Simulation summary

Crystal; Symmetry; Method; Result; lab value
rock-salt NaBr; Fm-3m, cubic; PET-OMAD-S (machine-learned potential); "shear modulus (Hill average) 12.31 GPa; Young's modulus (Hill average) 30.83 GPa; elastic constant C11 44.69 GPa; elastic constant C12 8.74 GPa; elastic constant C44 9.52 GPa; highest zone-centre vibration of the computed cell 149.8 cm⁻¹"; shear modulus 11.58 GPa (NaCl structure, polycrystal, 298 K, Voigt-Reuss-Hill average of single-crystal constants, from single-crystal elastic constants), Young's modulus 28 GPa (cubic, 293 K, polycrystalline average calculated from single-crystal elastic data), C11 48 GPa (4.2 K), C12 10.01 GPa (cubic, single crystal, 300 K), C44 9.9 GPa (NaCl structure, single crystal, 298 K, adiabatic, ultrasonic)
ZrVC2; P4/mmm, tetragonal; PBEsol; "elastic constant C13 108.2 GPa; elastic constant C33 577.0 GPa; elastic constant C44 164.2 GPa; Drude plasma energy (mean over directions) 4.654 eV; Drude plasma energy (in the basal plane) 4.184 eV; Drude plasma energy (along c) 5.474 eV"; -
D022 NbAl3; I4/mmm, tetragonal; PW91+SOC; density of states within about 0.2 eV of the Fermi level 0.131 states/eV per atom; -
AlBN2; R3m, rhombohedral; PET-OMAD-S (machine-learned potential); volume 8.2 Å³ per atom; -